{"formula": "Ga₂In₃N₅", "sg": "R3m", "xc": "MACE-MPA-0 (machine-learned potential)", "remark": "without LO-TO splitting", "maximum zone-center phonon frequency (no LO-TO splitting) [1/cm]": 648}
{"formula": "Re₂CoZn", "sg": "P4mm", "case": "on the lattice of Mn2CoZn", "xc": "PET-OMat-S (machine-learned potential)", "remark": "without LO-TO splitting", "maximum zone-center phonon frequency (no LO-TO splitting) [1/cm]": 290}
{"formula": "Ba₂As₂O₇", "sg": "Imma", "xc": "r2SCAN", "remark": "without LO-TO splitting", "maximum zone-center phonon frequency (no LO-TO splitting) [1/cm]": 811}
{"formula": "GeSi₃", "sg": "Pmn2₁", "xc": "r2SCAN", "remark": "without LO-TO splitting", "maximum zone-center phonon frequency (no LO-TO splitting) [1/cm]": 502, "experiment": "Si0.75Ge0.25 (diamond-type random alloy, Fd-3m): highest zone-centre phonon 502 cm⁻¹ (film, 300 K, Raman scattering)"}
{"formula": "InGa₂AlAs₄", "sg": "Pmm2", "xc": "SevenNet-0 (machine-learned potential)", "remark": "without LO-TO splitting", "maximum zone-center phonon frequency (no LO-TO splitting) [1/cm]": 320}
{"formula": "CsRb3H4Se4", "sg": "P1", "xc": "PBEsol", "remark": "without LO-TO splitting", "maximum zone-center phonon frequency (no LO-TO splitting) [1/cm]": 2281}
{"formula": "Sc₂Cd", "sg": "Cmcm", "xc": "PBEsol", "remark": "without LO-TO splitting", "maximum zone-center phonon frequency (no LO-TO splitting) [1/cm]": 243}
{"formula": "Si₅Ge₃Sn₂", "sg": "R3m", "case": "at 2 GPa", "xc": "r2SCAN", "remark": "without LO-TO splitting", "maximum zone-center phonon frequency (no LO-TO splitting) [1/cm]": 491}
{"formula": "SrIr₂In₂", "sg": "I4/mmm", "xc": "PBEsol", "remark": "without LO-TO splitting", "maximum zone-center phonon frequency (no LO-TO splitting) [1/cm]": 212}
{"formula": "fluorite-type SrF₂", "case": "+4.5% shear strain between [001] and [110]", "xc": "r2SCAN", "remark": "without LO-TO splitting", "maximum zone-center phonon frequency (no LO-TO splitting) [1/cm]": 295, "experiment": "unstrained SrF2 (fluorite, Fm-3m): highest zone-centre phonon 383 cm⁻¹ (300 K)"}
{"formula": "ZrAgAl", "sg": "P6̄m2", "xc": "AM05", "remark": "without LO-TO splitting", "maximum zone-center phonon frequency (no LO-TO splitting) [1/cm]": 315}
{"formula": "Ca₂Pd₄SiGeBi₂", "sg": "Amm2", "xc": "SevenNet-0 (machine-learned potential)", "remark": "without LO-TO splitting", "maximum zone-center phonon frequency (no LO-TO splitting) [1/cm]": 348}
{"formula": "TaV₂ Laves phase", "sg": "Fd3̄m", "case": "-3% uniaxial strain along [110], other dimensions held", "xc": "HSE06", "remark": "without LO-TO splitting", "maximum zone-center phonon frequency (no LO-TO splitting) [1/cm]": 352}
{"formula": "Cs₂ZnF₅", "sg": "P4/mmm", "case": "-1% biaxial strain in the (001) plane", "xc": "r2SCAN", "remark": "without LO-TO splitting", "maximum zone-center phonon frequency (no LO-TO splitting) [1/cm]": 477}
{"formula": "WCu4", "sg": "I4/mmm", "xc": "MACE-MPA-0 (machine-learned potential)", "remark": "without LO-TO splitting", "maximum zone-center phonon frequency (no LO-TO splitting) [1/cm]": 218}
{"formula": "LuTaO₄", "sg": "I4₁/a", "case": "on the lattice of LuVO4", "xc": "r2SCAN", "remark": "without LO-TO splitting", "maximum zone-center phonon frequency (no LO-TO splitting) [1/cm]": 848}
{"formula": "SrCaPt₃Zn", "sg": "R3m", "case": "at 15 GPa", "xc": "r2SCAN", "remark": "without LO-TO splitting", "maximum zone-center phonon frequency (no LO-TO splitting) [1/cm]": 282}
{"formula": "Ni₅Al₄Si", "sg": "P4/mmm", "xc": "r2SCAN", "remark": "without LO-TO splitting", "maximum zone-center phonon frequency (no LO-TO splitting) [1/cm]": 373}
{"formula": "C15 LaRu₂", "xc": "HSE06", "remark": "without LO-TO splitting", "maximum zone-center phonon frequency (no LO-TO splitting) [1/cm]": 229}
{"formula": "Al₂SeS", "sg": "P2/m", "xc": "PBEsol", "remark": "without LO-TO splitting", "maximum zone-center phonon frequency (no LO-TO splitting) [1/cm]": 468}
{"formula": "InB₄NAs₄", "sg": "R3m", "case": "-2.4% biaxial strain in the (10-10) plane", "xc": "r2SCAN", "remark": "without LO-TO splitting", "maximum zone-center phonon frequency (no LO-TO splitting) [1/cm]": 991}
{"formula": "BaAgF₆", "sg": "R3̄m", "xc": "PBEsol", "remark": "without LO-TO splitting", "maximum zone-center phonon frequency (no LO-TO splitting) [1/cm]": 506}
{"formula": "GaAl₃P₃Sb", "sg": "Cm", "xc": "HISS", "remark": "without LO-TO splitting", "maximum zone-center phonon frequency (no LO-TO splitting) [1/cm]": 437}
{"formula": "Ga₅AlAs₂Sb₄", "sg": "P3m1", "case": "on the lattice of Ga5AlP2Sb4", "xc": "PBEsol", "remark": "without LO-TO splitting", "maximum zone-center phonon frequency (no LO-TO splitting) [1/cm]": 340}